rhombohedral Pt$_3$PdSe$_8$ (space group R$\bar{3}$), +1.6% biaxial strain in the (0001) plane
functional: DFT-HSE06
mean atomic volume: 19.9 A^3/atom

monoclinic Sc$_3$LaAs$_4$Se$_4$ (space group Pm), +2.25% biaxial strain in the (010) plane, other dimensions held
functional: PET-MAD-S 1.6 (machine-learned potential)
strain energy per atom: 9.064 meV atom⁻¹
mean in-plane normal stress in the tension-positive convention: 2.757 GPa

monoclinic Mo$_3$Si$_4$Ge$_2$ (space group C2)
functional: DFT-r2SCAN
remark: doubtful: the gap is so narrow that the bands may be crossed or inverted
calculated E$_{gap}$: 0.06 eV

cubic Pt$_7$Co (space group Fm$\bar{3}$m)
functional: DFT (LDA)
minimum optical phonon frequency ω$_{min}$ at the Γ point (imaginary modes negative): 77.55 cm-1

CdZn4Se5 (space group I-4m2)
functional: TPSSh
calculated E$_{gap}$: 1.87 eV
experimental value: Cd0.2Zn0.8Se (alloy, zincblende, F-43m): band gap = 2.37 eV (film, 300 K, spectroscopic ellipsometry)

In2GaAlN4 (space group Amm2, no. 38), uniaxial strain ε = -1% along [100]
functional: AK13
calculated smallest direct gap: 1.433 eV

tetragonal GaCd$_2$AgS$_4$ (space group I$\bar{4}$2m)
functional: PET-MAD-S 1.6+D3(BJ) (machine-learned potential)
mean atomic volume: 23.0 A^3/atom
experimental value: GaCd2AgS4 (Pmn21): volume = 23.30 Å³/atom (293 K, diffraction)

rhombohedral SnHgF$_6$ (space group R$\bar{3}$)
functional: DFT-PBEsol
mean atomic volume: 15.5 A^3/atom

triclinic C$_6$H$_8$O$_4$ (space group P1), at 4 GPa
functional: HSE06+D3(BJ)
calculated E$_{gap}$: 4.57 eV

cubic YLiCs$_2$I$_6$ (space group Fm$\bar{3}$m)
functional: DFT-HSE06
unit-cell parameter a: 12.03 angstrom
crystallographic density D$_x$: 4.287 g/cm³
mean distance to the closest neighbouring atom: 3.254 angstrom

rhombohedral Sb$_8$S$_9$ (space group R$\bar{3}$m), -1.6% uniaxial strain along [1-100]
functional: rev-vdW-DF2
strain energy per atom: 1.358 meV atom⁻¹
σ (uniaxial, tension positive): -1.053 GPa

trigonal BiInSSe$_2$ (space group P3m1)
functional: MN15-L
directionally averaged hole effective mass (harmonic mean): 0.603 m_e

tetragonal Sn$_2$CdSe$_2$Te (space group I4/mmm)
functional: PET-OMat-S (machine-learned potential)
enthalpy of formation: -0.39 eV/atom

tetragonal InCd$_2$Rh$_3$ (space group P4/mmm)
functional: MS0
mean atomic volume: 16.2 A^3/atom

CrReO6 (space group P4/mmm), on the lattice of CrMoO6
functional: DFT-PBEsol
density of states within about 0.2 eV of the Fermi energy: 0.295 states/eV per atom

tetragonal MnPt (space group P4/mmm)
functional: DFT (LDA)
largest atomic spin magnetic moment: 3.254 μB
experimental value: ordered moment = 4.3 μB (powder, for Mn, 295 K, neutron diffraction)

SrPb2Te3 (space group Immm), on the lattice of SrSn2Te3
functional: EV93
calculated E$_{gap}$: 1.48 eV

rhombohedral In$_4$Al$_3$P$_5$Bi$_2$ (space group R3m)
functional: AM05
density of states within about 0.4 eV of the Fermi energy: 0.334 states/eV per atom

trigonal SnInO$_3$ (space group P$\bar{3}$1m), -2.4% biaxial strain in the (0001) plane, other dimensions held
functional: DFT-PBEsol
threshold energy for strong absorption (10 per micrometer): 2.925 eV
589 nm reflectivity: 16.34 %
RI at 589 nm: 2.333
imaginary refractive index (589 nm): 0.217
RI at 193 nm: 1.805
imaginary refractive index (193 nm): 0.782

tetragonal IrCoV$_2$Si$_2$ (space group P$\bar{4}$m2)
functional: mBJ
remark: doubtful
average electron effective mass: 0.38 m_e

trigonal Fe$_2$Si (space group P$\bar{3}$m1), -0.5% biaxial strain in the (0001) plane
functional: DFT (LDA)
strain energy per atom: 0.943 meV atom⁻¹
mean in-plane normal stress in the tension-positive convention: -2.913 GPa

tetragonal AlO (space group P4$_1$2$_1$2), on the lattice of GaO
functional: DFT-PBEsol
remark: doubtful
average electron effective mass: 1.16 m_e

monoclinic C$_6$H$_6$INO (space group P2$_1$)
functional: rVV10
remark: doubtful
average electron effective mass: 4.26 m_e

Cs2LiCrBr6 (space group P-3m1), spins up-up-down
functional: DFT-HSE06
calculated E$_{gap}$: 3.15 eV

trigonal Ni$_2$LaMgSb$_2$ (space group P$\bar{3}$m1)
functional: DFT-r2SCAN
enthalpy of formation: -0.69 eV/atom

orthorhombic AlCuPt (space group Imma)
functional: DFT (LDA)
mean atomic volume: 12.9 A^3/atom

Ge4Se3Te (space group Pm)
functional: DFT (LDA)
directionally averaged hole effective mass (harmonic mean): 0.363 m_e

cubic Ag$_2$Li (space group Fd$\bar{3}$m)
functional: DFT-PBEsol
remark: without LO-TO splitting
highest phonon wavenumber at q = 0 (without LO–TO splitting): 261 cm-1

rhombohedral Ga$_3$InS$_4$ (space group R3m), at 4 GPa
functional: PET-OMAD-S+D3(BJ) (machine-learned potential)
mean atomic volume: 19.8 A^3/atom

K2MnGeF6 (space group R-3), spins up-up-down
functional: r²SCAN50
calculated E$_{gap}$: 7.77 eV

trigonal Cr$_2$Mo$_3$HfN$_6$ (space group P3m1)
functional: MACE-MPA-0 (machine-learned potential)
C44: 154.5 GPa
Voigt-Reuss-Hill Poisson ratio ν$_{VRH}$: 0.305
longitudinal wave speed c$_L$ in a polycrystal: 7.589 km s⁻¹
shear sound speed (polycrystalline): 4.016 km s⁻¹
Θ$_D$ (elastic): 623.0 K

rhombohedral PtPd$_2$CoS$_6$ (space group R$\bar{3}$)
functional: MACE-MPA-0 (machine-learned potential)
G$_{VRH}$: 12.89 GPa
E$_{Hill}$: 36.70 GPa
C11: 135.7 GPa
C12: 78.29 GPa
C13: 58.22 GPa
C33: 89.02 GPa